First-principles data

body-centered cubic V, +1.5% [001] uniaxial strain, lateral dimensions fixed / DFT (PBE) / DOS near EF (about ±0.2 eV) 1.827 states/eV per atom / Fermi velocity averaged over the Fermi surface 3.823 10⁵ m/s / direction-averaged Drude plasma frequency 7.928 eV / basal-plane Drude plasma energy ħω_p 7.963 eV / ħω_p,c 7.858 eV / direction-averaged ρλ 3.543 10⁻¹⁶ Ω m² [experiment: unstrained V (Im-3m): plasma energy = 4.92 eV (from infrared Drude fit, optical), plasma energy = 4.9 eV (295 K, Drude fit), plasma energy = 5.16 eV (Drude fit by eye to infrared optical constants)]
body-centered cubic W, under biaxial strain of +2% in the (111) plane, other dimensions fixed / DFT (LDA) / DOS near EF (about ±0.2 eV) 0.476 states/eV per atom / Fermi velocity averaged over the Fermi surface 7.981 10⁵ m/s / direction-averaged Drude plasma frequency 7.671 eV / basal-plane Drude plasma energy ħω_p 7.625 eV / ħω_p,c 7.763 eV / direction-averaged ρλ 8.050 10⁻¹⁶ Ω m² [experiment: W (Im-3m): product of resistivity and mean free path = 10.1 10⁻¹⁶ Ω m² (film, by Fuchs' model, Fuchs-Sondheimer fit of resistivity against thickness); unstrained W (Im-3m): plasma energy = 7 eV (infrared surface-wave interferometry), plasma energy = 6.2 eV (295 K, Drude fit), plasma energy = 6.41 eV (Drude fit by eye to infrared optical constants)]
fcc Zr / DFT (LDA) / DOS near EF (about ±0.2 eV) 1.433 states/eV per atom / Fermi velocity averaged over the Fermi surface 5.102 10⁵ m/s
tetragonal BaAg2As2 in I4/mmm, with the lattice vectors of BaPd2As2 / DFT (PBE) / DOS near EF (about ±0.2 eV) 0.354 states/eV per atom
A15 V3Co / DFT (PBE) (remark: doubtful) / DOS near EF (about ±0.2 eV) 0.736 states/eV per atom
trigonal CdBi2O6 in P-31m / DFT (PBEsol) / DOS near EF (about ±0.2 eV) 0.328 states/eV per atom / Voigt–Reuss–Hill shear modulus 36.17 GPa / E_Hill 97.05 GPa / elastic constant C11 199.7 GPa / elastic constant C12 117.5 GPa / elastic constant C13 67.94 GPa
AlB2-type YB2 / DFT (PBEsol) / DOS near EF (about ±0.2 eV) 0.331 states/eV per atom / Fermi velocity averaged over the Fermi surface 5.991 10⁵ m/s / direction-averaged Drude plasma frequency 5.284 eV / basal-plane Drude plasma energy ħω_p 5.499 eV / ħω_p,c 4.825 eV / direction-averaged ρλ 11.18 10⁻¹⁶ Ω m²
tetragonal LaAu2B2 in I4/mmm / r²SCAN+rVV10 / DOS near EF (about ±0.2 eV) 0.296 states/eV per atom / direction-averaged Drude plasma frequency 4.844 eV / basal-plane Drude plasma energy ħω_p 4.645 eV / ħω_p,c 5.219 eV / direction-averaged ρλ 15.03 10⁻¹⁶ Ω m² / in-plane ρλ product 16.48 10⁻¹⁶ Ω m²
gamma-CuTi-type ZrAg, uniaxially strained by +3.6% along [110] / DFT (LDA) / DOS near EF (about ±0.2 eV) 0.562 states/eV per atom / Fermi velocity averaged over the Fermi surface 4.741 10⁵ m/s / strain energy 11.80 meV per atom / uniaxial stress σ (positive in tension) 5.529 GPa
orthorhombic NiCu3 in Pmmm / DFT (PBEsol) / DOS near EF (about ±0.2 eV) 0.514 states/eV per atom / Fermi velocity averaged over the Fermi surface 4.757 10⁵ m/s / direction-averaged Drude plasma frequency 5.992 eV / direction-averaged ρλ 8.214 10⁻¹⁶ Ω m²
tetragonal Ti2VCN2 in I4mm / DFT (PBEsol) / DOS near EF (about ±0.2 eV) 0.444 states/eV per atom / Voigt–Reuss–Hill shear modulus 206.0 GPa / E_Hill 503.1 GPa / elastic constant C11 562.1 GPa / elastic constant C12 223.2 GPa / elastic constant C13 124.3 GPa
face-centered cubic Pd, (001) biaxial strain, ε = +2.25% / DFT (PBEsol) / DOS near EF (about ±0.2 eV) 2.080 states/eV per atom / Fermi velocity averaged over the Fermi surface 3.036 10⁵ m/s / direction-averaged Drude plasma frequency 7.500 eV / basal-plane Drude plasma energy ħω_p 7.515 eV / ħω_p,c 7.470 eV / direction-averaged ρλ 4.079 10⁻¹⁶ Ω m² [experiment: unstrained Pd (Fm-3m): plasma energy = 6.5 eV (crystalline, Drude fit), plasma energy = 5.46 eV (Drude fit by eye to infrared optical constants)]
VNbC in I-4m2 / DFT (r2SCAN) / DOS near EF (about ±0.2 eV) 0.822 states/eV per atom / direction-averaged Drude plasma frequency 3.343 eV / basal-plane Drude plasma energy ħω_p 3.604 eV / ħω_p,c 2.749 eV / direction-averaged ρλ 11.55 10⁻¹⁶ Ω m² / in-plane ρλ product 10.01 10⁻¹⁶ Ω m²
gamma TiAl, uniaxially strained by +1% along [110] / DFT (LDA) / DOS near EF (about ±0.2 eV) 0.889 states/eV per atom / Fermi velocity averaged over the Fermi surface 3.772 10⁵ m/s / direction-averaged Drude plasma frequency 4.988 eV / direction-averaged ρλ 8.519 10⁻¹⁶ Ω m² / strain energy 0.551 meV per atom / uniaxial stress σ (positive in tension) 1.135 GPa
SrAl2Si2 in P-3m1 / DFT (PBEsol) / DOS near EF (about ±0.2 eV) 0.150 states/eV per atom / Voigt–Reuss–Hill shear modulus 38.87 GPa / E_Hill 96.55 GPa / elastic constant C11 129.8 GPa / elastic constant C12 41.30 GPa / elastic constant C13 30.33 GPa
L12 LuAl3 in Pm-3m / PW91 / DOS near EF (about ±0.2 eV) 0.326 states/eV per atom / Fermi velocity averaged over the Fermi surface 7.423 10⁵ m/s
hexagonal TaSbS2 in P-6m2 / DFT (PBE) / DOS near EF (about ±0.2 eV) 0.314 states/eV per atom
hexagonal LaCu2 in P6/mmm, 2.5 GPa / DFT (LDA) / DOS near EF (about ±0.2 eV) 0.589 states/eV per atom / Fermi velocity averaged over the Fermi surface 5.464 10⁵ m/s / direction-averaged Drude plasma frequency 5.421 eV / basal-plane Drude plasma energy ħω_p 5.825 eV / ħω_p,c 4.504 eV / direction-averaged ρλ 10.47 10⁻¹⁶ Ω m²
PdCuSnSb in P3m1 / DFT (PBEsol) / DOS near EF (about ±0.2 eV) 0.364 states/eV per atom / Fermi velocity averaged over the Fermi surface 9.120 10⁵ m/s / direction-averaged Drude plasma frequency 6.962 eV / basal-plane Drude plasma energy ħω_p 7.390 eV / ħω_p,c 6.013 eV / direction-averaged ρλ 10.16 10⁻¹⁶ Ω m²
bcc Li / DFT (r2SCAN) / DOS near EF (about ±0.2 eV) 0.436 states/eV per atom / Fermi velocity averaged over the Fermi surface 9.321 10⁵ m/s / Voigt–Reuss–Hill shear modulus 4.24 GPa / E_Hill 11.48 GPa / elastic constant C11 14.07 GPa / elastic constant C12 12.52 GPa [experiment: shear modulus = 4.2 GPa (β (bcc, A2)), Young's modulus = 11.5 GPa (bcc), C11 = 13.1 GPa (A2, single crystal, 298 K, adiabatic), C12 = 11.44 GPa (bcc, single crystal, 298 K)]
tetragonal YCo2B2 in I4/mmm / DFT (LDA) / DOS near EF (about ±0.2 eV) 0.317 states/eV per atom
NiAs-type ZrTe in P63/mmc / DFT (PBE) / DOS near EF (about ±0.2 eV) 0.393 states/eV per atom
hexagonal MoGe in P-6m2 / DFT (r2SCAN) / DOS near EF (about ±0.2 eV) 0.358 states/eV per atom / Fermi velocity averaged over the Fermi surface 4.338 10⁵ m/s / direction-averaged Drude plasma frequency 3.541 eV / basal-plane Drude plasma energy ħω_p 3.120 eV / ħω_p,c 4.259 eV / direction-averaged ρλ 19.31 10⁻¹⁶ Ω m²
tetragonal Pt2Si in I4/mmm, uniaxially strained by +1.5% along [100] / DFT (PBE) / DOS near EF (about ±0.2 eV) 0.265 states/eV per atom / Fermi velocity averaged over the Fermi surface 10.07 10⁵ m/s / strain energy 1.720 meV per atom / uniaxial stress σ (positive in tension) 2.281 GPa
tetragonal NbRh in P4/mmm / optB88-vdW / DOS near EF (about ±0.2 eV) 0.849 states/eV per atom / Fermi velocity averaged over the Fermi surface 5.990 10⁵ m/s / direction-averaged Drude plasma frequency 7.498 eV / basal-plane Drude plasma energy ħω_p 7.457 eV / ħω_p,c 7.580 eV / direction-averaged ρλ 5.771 10⁻¹⁶ Ω m²
MoSi2-type Ti2Pd, (001) biaxial strain, ε = +1.5% / DFT (PBEsol) / DOS near EF (about ±0.2 eV) 0.617 states/eV per atom / Fermi velocity averaged over the Fermi surface 4.226 10⁵ m/s / direction-averaged Drude plasma frequency 4.505 eV / basal-plane Drude plasma energy ħω_p 4.788 eV / ħω_p,c 3.877 eV / direction-averaged ρλ 11.24 10⁻¹⁶ Ω m²
tetragonal TiAl3 in I4/mmm, with the lattice vectors of VAl3 / DFT (PBEsol) / DOS near EF (about ±0.2 eV) 0.425 states/eV per atom / Fermi velocity averaged over the Fermi surface 4.590 10⁵ m/s / direction-averaged Drude plasma frequency 4.354 eV / basal-plane Drude plasma energy ħω_p 4.464 eV / ħω_p,c 4.124 eV / direction-averaged ρλ 13.63 10⁻¹⁶ Ω m²
rock-salt LaP in Fm-3m, 2 GPa / DFT (PBEsol) (remark: doubtful) / DOS near EF (about ±0.2 eV) 0.124 states/eV per atom
rhombohedral Li3Ga2 in R-3m, [0001]–[11-20] shear strain: +5.4% / WC / DOS near EF (about ±0.2 eV) 0.184 states/eV per atom
tetragonal HfZrTi2N4 in P4mm / DFT (PBE) / DOS near EF (about ±0.2 eV) 0.403 states/eV per atom
tetragonal Ga2Ge in I4/mcm / SCAN / DOS near EF (about ±0.2 eV) 0.364 states/eV per atom
trigonal SrZn2Sb2 in P-3m1 / PBE+D3(BJ) / DOS near EF (about ±0.2 eV) 0.035 states/eV per atom